First-principles data

| Compound | Space group | System | Functional | Remark | Result | measured |
|---|---|---|---|---|---|---|
| SrAgLaIn | No. 99 | on the lattice of SrMgLaIn | optB88-vdW | - | D(E) averaged from about 0.2 eV below to about 0.2 eV above EF 0.849 states/eV per atom | - |
| MnCuZn₆ | No. 123 | +1% biaxial strain in the (001) plane | r²SCAN+rVV10 | - | average volume per atom 13.4 Å3/atom | - |
| BiAlO3 | R3c | on the lattice of InAlO3 | DFT-HSE06 | - | computed smallest direct gap 3.886 eV | - |
| TaNi₂ | No. 191 | - | DFT-PBEsol | - | average volume per atom 12.7 Å3/atom | TaNi2 (I4/mmm): volume = 13.11 Å³/atom (diffraction) |
| Ti₂TaVMn | No. 42 | - | DFT-r2SCAN | doubtful | average volume per atom 15.2 Å3/atom | - |
| TaSiBi | No. 129 | - | DFT-PBEsol | without LO-TO splitting | highest phonon wavenumber at q = 0 (without LO–TO splitting) 354 cm⁻¹ | - |
| CsHgBiF6 | P312 | - | DFT (LDA) | - | average volume per atom 21.6 Å3/atom | - |
| Ta₅Mo | No. 123 | - | DFT-HSE06 | - | average volume per atom 17.6 Å3/atom | - |